Simulation summary

PBEsol0 gives rhombohedral ordered Sc0.5In0.5N in R-3m (+1.5% uniaxial strain along [0001], other dimensions held) a calculated bandgap of 3.51 eV.

r2SCAN meta-GGA gives tetragonal NbRh in P4/mmm a mean atomic volume of 15.7 A^3/atom. As measured, it has a volume of 15.38 Å³/atom (diffraction).

LAK gives orthorhombic RuCo7 in Cmm2 a DOS within ~0.2 eV of EF of 0.685 states/eV per atom, a spin polarisation near the Fermi level of -64.20 % and a largest atomic spin magnetic moment of 1.915 μ_B.

GFN1-xTB (tight binding) gives monoclinic InGa4AlN6 in Cm an elastic-constant Debye temperature TD of 413.9 K.

DFT (PBEsol) gives orthorhombic ordered Ge0.25Si0.75O2 in Immm a lowest zone-centre optic mode frequency (negative when imaginary) of 201.4 cm^-1, a ⟨ε∞⟩ of 3.661 and a long-wavelength index of refraction (isotropic average) of 1.913.

MACE-MPA-0 (machine-learned potential) predicts that Ti3CN2 in P-3m1 has a mean atomic volume of 9.7 A^3/atom.

PET-OMat-S (machine-learned potential) predicts that Mg3SiGe2N6 in P31m (P31m order with 33% unlike pairs) has a mean atomic volume of 11.9 A^3/atom.

PBE+D3(BJ) gives orthorhombic TiSSe in Imm2 a calculated bandgap of 0.00 eV.

PBE+U predicts that Ni2Cr2O7 in C2/m has a lattice constant a of 6.089 Å, a b-axis lattice constant of 8.783 Å, a unit-cell parameter c of 5.009 Å and a lattice angle β of the conventional cell of 100.0 degrees.

DFT (PBE) gives K2AuInI6 in P4/mmm a calculated bandgap of 0.00 eV.

DFT (PBE) predicts that cubic cadmium(II) sulfide in F-43m has a hole effective mass (harmonic mean over directions) of 0.288 m₀ and a maximum zone-centre vibrational frequency of the computational cell of 271.0 cm^-1. As measured, CdS (wurtzite, P63mc) has a hole mass of 0.8 m_e.

DFT (PBEsol) gives rhombohedral CoNi2Cu2 in R-3m (-1% biaxial strain in the (0001) plane) a mean atomic volume of 10.6 A^3/atom.

DFT (PBE) gives a two-dimensional crystal of WSSe (remark: doubtful) an IP of 5.76 eV.

DFT (PBEsol) predicts that orthorhombic NaGeNO in Pca21 (+4.5% shear strain between [001] and [010]) has an average electron effective mass of 0.33 m₀.

DFT (PBEsol) gives tetragonal ordered In0.5Al0.5Sb in P-4m2 (remark: without LO-TO splitting) a highest-frequency Γ mode without LO–TO splitting of 308 cm^-1.

DFT (PBEsol) gives monoclinic Sc2Ta2Al3GaSi4 in C2 (-3% biaxial strain in the (001) plane, other dimensions held) a DOS within ~0.4 eV of EF of 0.640 states/eV per atom.

DFT (PBE) gives cubic lead zirconate titanate 50/50 (Pb2ZrTiO6) in Fm-3m a hole effective mass (harmonic mean over directions) of 0.439 m₀.

DFT (PBE) predicts that orthorhombic SnGe2SiO8 in Pmmm (-0.75% biaxial strain in the (001) plane) has a calculated bandgap of 1.54 eV.

DFT (PBE) gives cubic diamond (carbon) (-1% uniaxial strain along [001]) a mean atomic volume of 5.6 A^3/atom. In experiments on unstrained C (Fd-3m), the volume is 5.67 Å³/atom (323 K, diffraction).

GLLB-SC predicts that trigonal AlBN2 in P3m1 (+3% biaxial strain in the (0001) plane) has an average electron effective mass of 0.57 m₀.

PET-OMat-S (machine-learned potential) gives orthorhombic Al7N2P3As2 in Imm2 a modulus of rigidity (Hill average) of 51.61 GPa, a Hill Young's modulus EH of 130.8 GPa, a Poisson's ratio from the Hill-averaged bulk and shear moduli of 0.267, a Vickers hardness HV from an empirical formula of 7.793 GPa, a speed of sound (longitudinal, polycrystalline) of 7.309 km/s and a polycrystalline shear wave velocity of 4.120 km/s.

PET-MAD-S 1.6 (machine-learned potential) predicts that Mo3CrCN3 in Pm (at 3 GPa) has a mean atomic volume of 9.6 A^3/atom.

CHGNet 0.3.0 (machine-learned potential) gives fcc copper (+2.4% uniaxial strain along [111]) an elastic strain energy of 3.047 meV atom⁻¹ and an applied uniaxial stress (σ > 0 for tension) of 3.373 GPa.

DFT (PBEsol) gives tetragonal magnesium gallium oxide (MgGa2O4) in I4/mmm (remark: doubtful) a DOS within ~0.2 eV of EF of 0.224 states/eV per atom.

SevenNet-0 (machine-learned potential) predicts that orthorhombic TlAlZr2O6 in Amm2 has a mean atomic volume of 19.1 A^3/atom.

DFT (PBE) gives rhombohedral CsLaNF in R3m (+1.5% uniaxial strain along [11-20]) an elastic strain energy of 1.114 meV atom⁻¹ and an applied uniaxial stress (σ > 0 for tension) of 1.106 GPa.

HSE06 hybrid DFT predicts that W3MoS8 in Imm2 has a calculated minimum direct band gap of 2.095 eV. When Mo0.25W0.75S2 (alloy, P63/mmc) is measured, the band gap is 2.27 eV (1 layer, 300 K, scanning tunnelling spectroscopy).

r2SCAN meta-GGA predicts that rhombohedral Sc2In2GaN5 in R3m (+1% uniaxial strain along [0001]) has a calculated minimum direct band gap of 1.867 eV.

r2SCAN meta-GGA gives hexagonal MnCo in P-6m2 (-3% uniaxial strain along [0001]) an average lateral strain of 0.781 %.

HSE06@PBE predicts that GeSiO4 in I-4 (-1.5% biaxial strain in the (110) plane) has a calculated minimum direct band gap of 6.495 eV.

MS2 predicts that ZrWN2 in R-3m has a calculated bandgap of 0.00 eV.

r2SCAN meta-GGA predicts that GaIn4P4As in R3m (remark: without LO-TO splitting) has a highest-frequency Γ mode without LO–TO splitting of 360 cm^-1.